When vacancy-ordered double perovskite SnCs2Cl6 (Fm-3m, #225) is calculated with PBEsol+D3(BJ), the G_VRH is 9.13 GPa, the modulus of elasticity (Hill average) is 23.12 GPa, the single-crystal elastic constant C11 is 24.74 GPa, the single-crystal elastic constant C12 is 12.30 GPa and the single-crystal elastic constant C44 is 11.82 GPa.
We ran DFT-PBEsol on Ca2Sb (I4/mmm) and found that its G_VRH is 27.24 GPa, its modulus of elasticity (Hill average) is 65.65 GPa, its single-crystal elastic constant C11 is 65.42 GPa, its single-crystal elastic constant C12 is 17.39 GPa, its single-crystal elastic constant C13 is 19.09 GPa and its single-crystal elastic constant C33 is 97.78 GPa.
When Al2GaAs2P (P3m1, #156) is calculated with DFT (LDA), the G_VRH is 45.99 GPa, the modulus of elasticity (Hill average) is 115.5 GPa, the single-crystal elastic constant C11 is 149.0 GPa, the single-crystal elastic constant C12 is 48.74 GPa and the single-crystal elastic constant C13 is 39.11 GPa.
We ran PET-OMat-S+D3(BJ) (machine-learned potential) on PtSn2S6 (P-3m1, #164) and found that its G_VRH is 26.50 GPa, its modulus of elasticity (Hill average) is 65.69 GPa, its single-crystal elastic constant C11 is 152.3 GPa, its single-crystal elastic constant C12 is 44.00 GPa, its single-crystal elastic constant C13 is 19.96 GPa and its single-crystal elastic constant C33 is 29.23 GPa.
When HfBaO2S (P4/mmm, #123) (under 3 GPa pressure) is calculated with SevenNet-l3i5 (machine-learned potential), the G_VRH is 72.01 GPa, the modulus of elasticity (Hill average) is 179.6 GPa, the single-crystal elastic constant C11 is 297.6 GPa, the single-crystal elastic constant C12 is 117.8 GPa, the single-crystal elastic constant C13 is 37.96 GPa and the single-crystal elastic constant C33 is 160.7 GPa.
When AlInPSb (R3m, #160) (under 3 GPa pressure) is calculated with DFT-PBEsol, the G_VRH is 29.43 GPa, the modulus of elasticity (Hill average) is 77.73 GPa, the single-crystal elastic constant C11 is 119.0 GPa, the single-crystal elastic constant C12 is 52.09 GPa and the single-crystal elastic constant C13 is 45.10 GPa.
We ran DFT-PBE on CsBa2AsCl2 (P-6m2) and found that its G_VRH is 9.78 GPa, its modulus of elasticity (Hill average) is 25.31 GPa, its single-crystal elastic constant C11 is 36.66 GPa, its single-crystal elastic constant C12 is 16.85 GPa and its single-crystal elastic constant C13 is 9.50 GPa.
Experiment gives CdS (P63mc) a shear modulus of 15 GPa, a Young's modulus of 42 GPa (hexagonal, polycrystal, 293 K), a C11 of 90.7 GPa, a C12 of 58.1 GPa (hexagonal, single crystal, constant electric field) and a C13 of 47.3 GPa. We ran DFT-PBEsol on wurtzite CdS (P63mc) and found that its G_VRH is 15.71 GPa, its modulus of elasticity (Hill average) is 43.31 GPa, its single-crystal elastic constant C11 is 82.23 GPa, its single-crystal elastic constant C12 is 51.70 GPa and its single-crystal elastic constant C13 is 44.73 GPa.